Formula	Symmetry	System	Functional	V/N [Å3/atom]	measured
lonsdaleite silicon	-	(10$\bar{1}$0) plane strained biaxially by +3%	modified Tersoff (force field)	21	unstrained Si (Fd-3m): volume 20.02 Å³/atom (diffraction)
γ′-Ni$_{3}$Ga	-	-	HSEsol	11	-
Ge$_{3}$STe$_{5}$	P3m1	-	rVV10	28	-
ordered Si$_{0.5}$Ge$_{0.5}$N	Pmn2$_{1}$	-	r2SCAN+D3(BJ)	13	-
ordered GaTe$_{0.125}$Se$_{0.875}$	P3m1	under uniaxial strain of -0.75% in the [11$\bar{2}$0] direction	rVV10	26	-
BaSrAuSb	F$\bar{4}$3m	-	HSE06 hybrid DFT	33	-
CuZnAl4	I41/amd	-	r2SCAN meta-GGA	16	-
Cs2SeSO5	#1	-	r2SCAN meta-GGA	24	-
SrPt$_{4}$Ag	F$\bar{4}$3m	-	optB88-vdW	19	-
zincblende cadmium sulphide	-	under uniaxial strain of +2% in the [110] direction	Stillinger-Weber (force field)	25	unstrained CdS (F-43m): volume 24.81 Å³/atom (diffraction)
Al$_{3}$P$_{2}$As	I$\bar{4}$m2	-	DFT-LDA	21	-
ordered PbS$_{0.125}$Se$_{0.375}$Te$_{0.5}$	R$\bar{3}$m	-	rev-vdW-DF2	32	-
ordered Cs$_{0.5}$K$_{0.5}$Br$_{0.5}$I$_{0.5}$	R3m	under uniaxial strain of +2% in the [0001] direction	SCAN+rVV10	45	-
ordered ScZr$_{0.5}$Ti$_{0.5}$Cu$_{4}$	I4/mmm	-	PET-OMat-S (machine-learned potential)	15	-
orthorhombic Ta-Nb-W-Ru compound Ta2NbWRu2	Cmmm	at a pressure of 5 GPa	GGA-PBEsol	16	-
Pd$_{4}$Ag	R$\bar{3}$m	-	PET-OMat-S (machine-learned potential)	16	-